{"compound": "MoSnSi", "space_group": "P3212", "system": "(0001) surface, 9.3 Å film", "method": "PBEsol", "calculated bandgap energy [eV]": 0.00}
{"compound": "HfSiO4", "space_group": "I41/amd", "method": "LAK", "atomic volume [Å3/atom]": 10.8, "measured": "volume 10.73 Å³/atom (diffraction)"}
{"compound": "As1 Fe2 S2 Sb1(010) slab", "space_group": "Pc, monoclinic", "system": "11.6 Å film", "method": "PBE", "remark": "doubtful", "mean nearest-neighbour (NN) spacing [Å]": 2.260, "vertical distance between the film's topmost and bottommost nuclei [Å]": 10.60, "min. internuclear distance [Å]": 2.110}
{"compound": "Al8 Cu6 Ir1 Ru1", "space_group": "Cmmm, orthorhombic", "system": "point defect Ni_{Cu} (next to 8 Al and 6 Cu), 8.33% Ni", "method": "PBE", "lattice parameter along the a axis [Å]": 6.015, "b-axis length [Å]": 23.57, "c [Å]": 3.016, "mean dopant-site bond length (CN = 14) [Å]": 2.744, "relative change in volume per atom [%]": -0.754}